DFT results

DFT-LDA predicts that stishovite (SiO2) [P42/mnm] has a length of lattice vector a of 4.171 Å, a cell length c of 2.677 Å, a ρ$_{calc}$ of 4.283 g/cm3 and a nearest-neighbor distance averaged over all atoms of 1.763 Å. In experiments on SiO2 (P42/mnm), a = 4.179, c = 2.665 Å (powder) and the density is 4.288 g/cm³ (stishovite).
DFT-LDA predicts that InGaAlAs3 [P3m1] (remark: doubtful: the gap is so narrow that the bands may be crossed or inverted) has a calculated E$_g$ (direct) of 0.037 eV.
DFT (PBEsol) gives ordered InGa$_{0.5}$Al$_{0.5}$Se$_3$ [R3] a ρ$_{calc}$ of 5.772 g/cm3, a nearest-neighbor distance averaged over all atoms of 2.558 Å, a length of lattice vector a of 6.678 Å, a cell length c of 17.88 Å and a mean distance d$_{avg}$ of the 4 nearest atoms from the Se site of 2.673 Å.
MS2 predicts that WReSe$_2$Te$_2$ [P3m1] has a density of states within about 0.2 eV of the Fermi energy of 0.616 states/eV per atom.
PET-OMat-S+D3(BJ) (machine-learned potential) predicts that ordered AlTe$_{0.25}$Se$_{0.5}$S$_{0.25}$ [R3m] has a Voigt–Reuss–Hill shear modulus of 17.85 GPa, a Young's modulus E in the Hill approximation of 44.16 GPa, a stiffness matrix element C11 of 87.00 GPa, a stiffness matrix element C12 of 20.28 GPa, a stiffness matrix element C13 of 8.42 GPa and a stiffness matrix element C33 of 33.79 GPa.
DFT (PBEsol) predicts that InGaSb2 [P3m1] (-3% uniaxial strain along [0001]) has a cell volume per atom of 31.1 A^3/atom.
SevenNet-l3i5 (machine-learned potential) predicts that SiZrO$_4$ [I-4m2] ((001) biaxial strain, ε = -1.2%) has a strain energy per atom of 2.735 meV per atom and an average in-plane stress (tensile positive) of -3.107 GPa.
DFT-LDA predicts that ordered KTa$_{0.5}$Nb$_{0.5}$O$_3$ [P4/mmm] (at a pressure of 5 GPa) has a cell volume per atom of 12.1 A^3/atom.
HSE06 hybrid DFT gives La$_3$AgSiS$_7$ [P6$_3$] (-2.25% strain along [0001], no Poisson relaxation) a calculated band-gap energy of 2.77 eV.
DFT (PBEsol) gives ordered CdS$_{0.5}$Se$_{0.5}$ [P-6m2] (under biaxial strain of +2.4% in the (0001) plane, other dimensions fixed) a strain energy per atom of 11.56 meV per atom and an average in-plane stress (tensile positive) of 3.478 GPa.
DFT (PBEsol) predicts that ordered PdTe$_{0.5}$Se$_{0.5}$ [P-6m2] has a density of states within about 0.4 eV of the Fermi energy of 0.759 states/eV per atom.
PET-MAD-S 1.6 (machine-learned potential) gives ordered Sn$_{0.5}$Ge$_{0.5}$O$_2$ [Cmmm] (-0.75% uniaxial deformation along [010]) a strain energy per atom of 0.847 meV per atom and a σ (uniaxial, tension positive) of -3.389 GPa.
DFT-LDA predicts that a 2D sheet of ordered In$_{0.5}$Ga$_{0.5}$Se (strained +4% along both in-plane axes) has a lowest optical phonon frequency at Γ (imaginary shown as negative) of 45.13 cm-1.
r2SCAN meta-GGA predicts that antifluorite diiridium phosphide has a lowest optical phonon frequency at Γ (imaginary shown as negative) of 187.8 cm-1.
rSCAN gives a 2D sheet of molybdenum ditelluride (strained +2.4% along both in-plane axes) a strain energy per atom of 13.63 meV per atom and an average in-plane stress σ$_{2D}$ (+ tensile, − compressive) of 2.388 N/m.
DFT (PBEsol) gives ordered AlP$_{0.25}$As$_{0.5}$Sb$_{0.25}$ [Pmm2] a lowest optical phonon frequency at Γ (imaginary shown as negative) of 64.77 cm-1.